Calculated properties

AlOCl (space group Pmmn) by HSE06+D3 (remark: without LO-TO splitting) => highest optical phonon frequency at Γ 832 1/cm
Ba₂TaO₃N (space group Cmcm) by r²SCAN (remark: without LO-TO splitting) => highest optical phonon frequency at Γ 929 1/cm
Ce₂UO₅ (space group R3̄m) by PBEsol+U (remark: without LO-TO splitting) => highest optical phonon frequency at Γ 523 1/cm
orthorhombic LuGaO₃ by DFT-LDA (remark: without LO-TO splitting) => highest optical phonon frequency at Γ 673 1/cm
SbTeI (space group P3m1) by r²SCAN+rVV10 (remark: without LO-TO splitting) => highest optical phonon frequency at Γ 181 1/cm
Na₂C₂O₄ (space group P2₁/c) by HSE (remark: without LO-TO splitting) => highest optical phonon frequency at Γ 1704 1/cm [measured: highest zone-centre phonon = 1643 cm⁻¹ (Raman microprobe)]
Y₃AlO₆ (space group Cmc2₁) by HSE (remark: without LO-TO splitting) => highest optical phonon frequency at Γ 760 1/cm
MnV₂O₄ (space group I4₁/a) by PBEsol+U (remark: without LO-TO splitting) => highest optical phonon frequency at Γ 657 1/cm
Ra₃BaO₄ (space group P6̄m2) by r²SCAN (remark: without LO-TO splitting) => highest optical phonon frequency at Γ 400 1/cm
Pb(BF₄)₂ (space group P3̄m1) by r²SCAN+rVV10 (remark: without LO-TO splitting) => highest optical phonon frequency at Γ 1081 1/cm
SrCrF₄ (space group I4/mcm) by PBE+U (remark: without LO-TO splitting) => highest optical phonon frequency at Γ 448 1/cm
PaTaO5 (space group Pma2) by r²SCAN (remark: without LO-TO splitting) => highest optical phonon frequency at Γ 877 1/cm
Li₂ZnSi₄ (space group I4̄) by r²SCAN (remark: without LO-TO splitting) => highest optical phonon frequency at Γ 458 1/cm
KN₃ (space group R3̄m) by r²SCAN (remark: without LO-TO splitting) => highest optical phonon frequency at Γ 2143 1/cm [measured: KN3 (I4/mcm): highest zone-centre phonon = 2030 cm⁻¹ (powder, IR spectroscopy)]
NaBaAs (space group Pnma) by r²SCAN+rVV10 (remark: without LO-TO splitting) => highest optical phonon frequency at Γ 192 1/cm
(H₃O)Cl·H₂O (space group Pm) by r²SCAN+rVV10 (remark: without LO-TO splitting) => highest optical phonon frequency at Γ 3448 1/cm